DFT results

When Mo$_{4}$W$_{2}$NbTa$_{2}$(100) surface (C2/m) (19.3 Å slab) is calculated with PBEsol, the vacuum work function is 4.33 eV.
When Ca substituting for Mg in MgWRh6 (P4/mmm) (1 in 4) is calculated with PBEsol, the substitution energy is 0.77 eV.
We ran GW (G0W0 from r2SCAN) on IrBiS (P213) and found that its calculated E$_{g}$ is 1.46 eV.
We ran r2SCAN on ordered La$_{2}$S$_{0.5}$Se$_{2.5}$(100) surface (Immm) (4.3 Å slab) and found that its calculated direct band gap is 2.847 eV.
When ordered InP$_{0.5}$As$_{0.5}$ (P$\bar{6}$m2) is calculated with r2SCAN+rVV10, the electronic density of states near the Fermi level (within about 0.2 eV) is 0.333 states/eV per atom and the average band velocity magnitude at E$_{F}$ is 6.872 10⁵ m/s.
We ran PET-OMat-S (machine-learned potential) on Mn3ReO6 (P21/c) (remark: not the ground state) and found that its modulus of rigidity (Hill average) is 50.02 GPa, its E$_{VRH}$ is 133.1 GPa, its Poisson's ratio (Voigt–Reuss–Hill average) is 0.330, its longitudinal sound velocity v$_{l}$ (polycrystalline) is 5.521 km s⁻¹, its S-wave velocity of the polycrystalline material is 2.779 km s⁻¹ and its θ$_{D}$^el is 411.5 K.
We ran WC on platinum replacing beryllium (Pt$_\text{Be}$) in β-beryllium oxide (x_Pt = 6.25%) and found that its calculated widest gap in the density of states around E$_{F}$ is 2.213 eV and its calculated E$_{gap}$ (HOMO-LUMO) is 0.306 eV. Experimentally, undoped BeO (wurtzite, P63mc) has a band gap of 10.6 eV.
We ran HSE06 on tungsten replacing zirconium (W$_\text{Zr}$) in WC-type zirconium monotelluride (substituted fraction x = 1/18) and found that its substitution energy is 4.75 eV.